Computed values

With r²SCAN, we obtain for TlAl(SO₄)₂ (P3̄m1) a volume of 14.4 Å³ per atom.
With r²SCAN, we obtain for CrBe2 (P63/mmc) (no spin) a volume of 8.7 Å³ per atom.
With r²SCAN, we obtain for BaTaN2 (P4/nmm) a volume of 17.2 Å³ per atom.
With GGA-PBE, we obtain for Zr₂V₃Co (P6₃/mmc) a volume of 15.9 Å³ per atom.
With HSE, we obtain for AuPO₄ (C2/c) a volume of 14.7 Å³ per atom.
With r²SCAN, we obtain for AlPO4 (P31) a volume of 15.5 Å³ per atom. As measured, AlPO4 (P3221) has a volume of 12.88 Å³/atom (298 K, diffraction).
Calculations on BiCu₃Co₄O₁₂ (Im3̄) with r²SCAN yield a volume of 9.0 Å³ per atom.
With r²SCAN, we obtain for CaMgC (Pnma) a volume of 18.4 Å³ per atom.
Calculations on CdCl2-type MgCl₂ with r²SCAN+rVV10 yield a volume of 22.1 Å³ per atom. Experiment gives it a volume of 21.88 Å³/atom (diffraction).
With GGA-PBE, we obtain for AgNiF4 (P-1) a volume of 14.0 Å³ per atom.
With r²SCAN, we obtain for Zn₃NiS₄ (R3m) a volume of 18.8 Å³ per atom.
Calculations on NaBa3N (P63/mmc) with r²SCAN+rVV10 yield a volume of 42.7 Å³ per atom.
With r²SCAN, we obtain for BaLa2Ti2O7 (I4/mmm) a volume of 13.5 Å³ per atom.
With r²SCAN, we obtain for RbSnF₃ (R3m) a volume of 21.4 Å³ per atom. In the lab, RbSnF3 (P21/c) shows a volume of 20.64 Å³/atom (296 K, diffraction).
Calculations on Li5SbS4 (P21/m) with r²SCAN yield a volume of 18.4 Å³ per atom.
With GGA-PBE, we obtain for MnBe (Pm3̄m) a volume of 9.9 Å³ per atom.
With r²SCAN+rVV10, we obtain for Cs₂LaIO₆ (Fm3̄m) a volume of 16.4 Å³ per atom.
Calculations on Fe₂MnGa (P4/mmm) (no spin) with r²SCAN yield a volume of 10.9 Å³ per atom.
Calculations on NaPrMn₂O₆ (R32) with r²SCAN yield a volume of 10.4 Å³ per atom.
With GGA-PBE, we obtain for LuScPt₂ (Cmcm) a volume of 19.2 Å³ per atom.
With r²SCAN, we obtain for LiHfIrAu (F4̄3m) a volume of 16.2 Å³ per atom.
With r²SCAN, we obtain for Th₂Au₂InAl (P4̄m2) a volume of 26.6 Å³ per atom.
Calculations on Rb₃AsF₆ (C2/m) with r²SCAN yield a volume of 20.1 Å³ per atom.
Calculations on Bi2MnFeO6 (Pc) with r²SCAN+U+rVV10 yield a volume of 12.4 Å³ per atom.